First-principles data

Q: What does HSE give for trigonal MgBe5S2Te4 [P3m1] (-1.5% uniaxial deformation along [0001])?
A: The volume is 21 Å^3/atom.

Q: What does HSE give for La3ZnIn2 [P4/mmm]?
A: The volume is 30 Å^3/atom.

Q: What does GGA-PBEsol give for orthorhombic GaAlNP [Pmc21] (at 3 GPa)?
A: The volume is 15 Å^3/atom.

Q: What does r2SCAN+D3(BJ)-ATM give for monoclinic SrSnN2O8 [C2/m]?
A: The volume is 12 Å^3/atom.

Task: estimate the PET-OMAD-S (machine-learned potential) result for tetragonal MgAg2PbS4 [P-42m].
Answer: volume 24 Å^3/atom

Task: estimate the LAK result for cubic Si4C3Ge [P-43m] (at 6 GPa).
Answer: volume 12 Å^3/atom

Task: estimate the r²SCAN result for orthorhombic In3NP2 [Imm2].
Answer: volume 22 Å^3/atom

Task: estimate the r²SCAN result for hexagonal AuAl [P6/mmm].
Answer: volume 19 Å^3/atom

Q: What does MS-PBEl give for rhombohedral KNbO3 [R3m]?
A: The volume is 14 Å^3/atom.
As measured, KNbO3 (P4mm) has a volume of 12.98 Å³/atom (diffraction).

Task: estimate the GGA-PBEsol result for SrCu2GeS2Se2 [C2].
Answer: volume 22 Å^3/atom

Task: estimate the HSE result for orthorhombic V4WRu [Cmmm] (ε_biax = -3% in the (001) plane).
Answer: volume 13 Å^3/atom

Q: What does GGA-PBEsol give for orthorhombic In2Al2NP3 [Pmm2] (-3% uniaxial deformation along [010])?
A: The volume is 20 Å^3/atom.